Ti3Mn4Cr [Im-3m]
functional: DFT (PBEsol)
cell volume per atom: 12.1 Å³ per atom

rhombohedral Sn3CdSe4 [R-3m, no. 166]
functional: DFT (PBEsol)
cell volume per atom: 25.3 Å³ per atom

rhombohedral W2Zr2C3 [R-3m, no. 166]
functional: DFT (PBEsol)
cell volume per atom: 12.4 Å³ per atom

orthorhombic Rh7Ge [Pmm2, no. 25]
functional: r2SCAN meta-GGA
cell volume per atom: 13.8 Å³ per atom

orthorhombic VAgK2Se4 [Fddd, no. 70]
functional: DFT (PBEsol)
cell volume per atom: 27.7 Å³ per atom
measured: volume = 28.67 Å³/atom (diffraction)

SrLaO4 [C2/m]
functional: r2SCAN meta-GGA
cell volume per atom: 16.1 Å³ per atom

CsKHgTe [P4222]
functional: HSE06 hybrid DFT
cell volume per atom: 41.8 Å³ per atom

orthorhombic AlSb [Cmcm, no. 63]
functional: HSE12
cell volume per atom: 22.7 Å³ per atom
measured: AlSb (F-43m): volume = 28.86 Å³/atom (diffraction)